{"compound": "MoWTe4", "space_group": "C2/m", "system": "sheet, 4 layers", "method": "PBE0@PBE", "computed minimum direct band gap [eV]": 2.008}
{"compound": "Mg₄H₂O₅", "space_group": "P3̄m1", "method": "revPBE+D3(BJ)", "computed minimum direct band gap [eV]": 4.626}
{"compound": "SrZrO2", "space_group": "R3m", "system": "(11-20) surface, 5.5 Å film", "method": "HSE06 hybrid DFT", "computed minimum direct band gap [eV]": 0.298}
{"compound": "ThSiO4", "space_group": "I41/amd", "system": "(110) surface, 7.6 Å film", "method": "DFT-LDA", "computed minimum direct band gap [eV]": 3.996}
{"compound": "CdI2-type PtSe₂", "system": "sheet, 2L", "method": "DFT-LDA", "computed minimum direct band gap [eV]": 0.805}
{"compound": "B8 MgTe", "system": "(101̄0) facet, 11.0 Å thick layer", "method": "AM05", "computed minimum direct band gap [eV]": 1.615, "expt.": "bulk MgTe (F-43m): band gap = 3.6 eV"}
{"compound": "hawleyite (CdS)", "system": "(110) facet, 6.2 Å thick layer", "method": "GGA-PBEsol", "computed minimum direct band gap [eV]": 1.724, "expt.": "bulk CdS (sphalerite, F-43m): band gap = 2.42 eV (298 K)"}
{"compound": "Si₂GeN₄", "space_group": "P2₁/m", "method": "HSE06@PBE", "computed minimum direct band gap [eV]": 5.595}
{"compound": "BiTeCl", "space_group": "P63mc", "system": "sheet, 2 layers", "method": "HSE06@PBE", "computed minimum direct band gap [eV]": 1.768, "expt.": "bulk BiTeCl (polar hexagonal layered, P63mc): band gap = 0.7 eV (optical spectroscopy)"}
{"compound": "NaC", "space_group": "I4₁/acd", "system": "(110) facet, 11.8 Å thick layer", "method": "AM05", "computed minimum direct band gap [eV]": 3.272}
{"compound": "zinc-blende InP", "system": "(110) facet, 6.2 Å thick layer", "method": "GLLB-SC", "computed minimum direct band gap [eV]": 2.045, "expt.": "bulk InP (sphalerite, F-43m): band gap = 1.35 eV (at Γ)"}
{"compound": "vacancy-ordered double perovskite Cs₂SnBr₆", "method": "HSE06@PBE", "computed minimum direct band gap [eV]": 2.369}
{"compound": "KLaTi₂O₆", "space_group": "I4̄2m", "system": "(100) facet, 10.9 Å thick layer", "method": "HSE03", "computed minimum direct band gap [eV]": 3.668}
{"compound": "Sb₂Se₃", "space_group": "Pnma", "method": "PBE0@PBE", "computed minimum direct band gap [eV]": 1.873, "expt.": "smallest direct gap = 1.17 eV (orthorhombic, 298 K)"}
{"compound": "Li₂SnF₆", "space_group": "P3̄1m", "system": "(101̄0) facet, 17.5 Å thick layer", "method": "HSE06 hybrid DFT", "computed minimum direct band gap [eV]": 7.824}
{"compound": "AlN", "space_group": "Fm-3m", "system": "(001) surface, 4.0 Å film", "method": "revPBE", "computed minimum direct band gap [eV]": 3.136, "expt.": "AlN (F-43m): smallest direct gap = 5.93 eV (film, spectroscopic ellipsometry)"}
{"compound": "GaAl₂Sb₃", "space_group": "P3m1", "system": "(112̄0) facet, 4.4 Å thick layer", "method": "PBE+D3", "computed minimum direct band gap [eV]": 1.397}
{"compound": "SnHfO₃", "space_group": "R3̄", "system": "sheet, 1L", "method": "GGA-PBE", "computed minimum direct band gap [eV]": 3.996}
{"compound": "Mg₂CdZnO₄", "space_group": "R3m", "system": "(112̄0) facet, 6.2 Å thick layer", "method": "GGA-PBE", "computed minimum direct band gap [eV]": 1.156}
{"compound": "brucite MgH₂O₂", "system": "sheet, 3L", "method": "PBE0@PBE", "computed minimum direct band gap [eV]": 5.675}
{"compound": "InGaAl₂N₄", "space_group": "Cm", "system": "(010) facet, 8.1 Å thick layer", "method": "PBE0@PBE", "computed minimum direct band gap [eV]": 3.221}
{"compound": "ordered Cd₀.₅Zn₀.₅Te", "space_group": "Pmn2₁", "system": "(100) facet, 9.0 Å thick layer", "method": "PBE0@PBE", "computed minimum direct band gap [eV]": 3.225}
{"compound": "GeSi2", "space_group": "Imm2", "method": "HSE06@PBE", "computed minimum direct band gap [eV]": 1.648}
{"compound": "ordered In₀.₄Ga₀.₆As", "space_group": "R3m", "system": "(112̄0) facet, 6.2 Å thick layer", "method": "DFT-LDA", "computed minimum direct band gap [eV]": 0.573, "expt.": "In0.4Ga0.6As (alloy, F-43m): band gap = 0.9 eV (polycrystal, direct, n-type, extrapolated to 0 K, optical absorption)"}